First-principles data

CdZnMn4O8 (F222), +3% biaxial strain in the (001) plane by PBEsol => lattice parameter a 8.255 Å, b 8.413 Å, lattice constant c 9.143 Å, mass density 5.497 g/cm^3, mean nearest-neighbor separation 1.941 Å, shortest center-to-vertex distance in the O coordination polyhedron 1.910 Å
hcp Co (P6<sub>3</sub>/mmc, #194), -1.2% biaxial strain in the (0001) plane by MEAM (force field) => lowest q = 0 optical phonon frequency ν<sub>opt</sub> (minus sign if imaginary) 155.1 cm^-1
orthorhombic PdPb<sub>4</sub> (Ccce, #68) by MACE-MPA-0 (machine-learned potential) => volume 28.6 A^3/atom
trigonal ordered In<sub>0.5</sub>Ga<sub>0.5</sub>N (P3m1, #156) by BLYP+D3 => volume 14.2 A^3/atom
ScCN (C2/m) by MACE-MPA-0 (machine-learned potential) => formation energy per atom -0.54 eV per atom
hexagonal SiO<sub>2</sub> (P6<sub>2</sub>22, #180) by r²SCAN => volume 13.6 A^3/atom [experiment: volume 13.23 Å³/atom (diffraction)]
orthorhombic LaScAl<sub>2</sub>O<sub>6</sub> (Imm2, #44), at 1.5 GPa by PBEsol => first-shell O bond distance (max.) 2.136 Å, volume change -0.738 %
WZ AlAs by PBE (remark: without LO-TO splitting) => highest phonon wavenumber at q = 0 (without LO–TO splitting) 349 cm^-1 [experiment: AlAs (zinc blende, F-43m): highest zone-centre phonon 363 cm⁻¹ (Raman)]